Simulation summary

Zn₆S₃SeTe₂ (Pmm2, no. 25), neutral H interstitial, 24-atom host supercell by GGA-PBEsol => displacement d_max of the most displaced host atom 0.213 Å
indium monoarsenide, neutral F interstitial, 32-site supercell, μ_As at the As-rich limit by WC (remark: doubtful: it includes the strain energy of another functional's geometry) => formation enthalpy -2.24 eV
ordered Cd₀.₂Hg₀.₈Te (I-4m2, no. 119) by Stillinger-Weber (force field) => wavenumber of the lowest-lying optical phonon at the Brillouin zone centre (negative if imaginary) 30.51 1/cm
Ge₂SiC (P-4m2, no. 115), neutral Ge-on-Si antisite, 32-atom host supercell by r²SCAN => DOS near EF (about ±0.4 eV) 0.061 states/eV per atom
ordered Ta₀.₅Nb₀.₅Te₄ (P422, no. 89) by PET-MAD-S 1.6 (machine-learned potential) => C44 10.96 GPa, Poisson's ratio (Hill) 0.227, longitudinal acoustic velocity (polycrystalline average) 2.766 km s⁻¹, polycrystalline shear wave velocity 1.644 km s⁻¹, ΘD (elastic) 173.7 K
aluminium arsenide, (110) facet, 16.2 Å thick layer by HSE06@PBE => calculated electronic band gap 1.68 eV; vs experiment: bulk AlAs (F-43m): band gap = 2.16 eV
tetragonal tungsten silicide, vanadium atom occupying a W lattice site, 1 in every 9 substituted by GGA-PBEsol => energy of substitution -0.36 eV
ordered PdGe₀.₅Si₀.₅ (P2₁/m, no. 11), (010) facet, 5.2 Å thick layer by GGA-PBEsol (remark: doubtful) => DOS near EF (about ±0.2 eV) 0.420 states/eV per atom
KO₃Br (R3m, no. 160), (11-20) facet, 17.8 Å thick layer by r²SCAN => surface energy γ 0.20 J/m²
Ge₂Bi₂SeSTe₃ (Cm, no. 8) by GGA-PBEsol => average nearest-neighbor distance for selenium atoms 2.617 Å, average nearest-neighbor distance for sulfur atoms 2.373 Å
ordered GaP₀.₅Sb₀.₅ (P3m1, no. 156), (11-20) facet, 6.1 Å thick layer by GGA-PBEsol => ⟨dNN⟩ 2.409 Å, slab thickness between the outermost nuclei 4.850 Å, shortest nearest-neighbor distance 2.309 Å
Cd₂BaSb₂ (P-3m1, no. 164), neutral interstitial Cd, supercell size: 30 atoms, reference: pure elements by SevenNet-l3i5 (machine-learned potential) => formation enthalpy 0.61 eV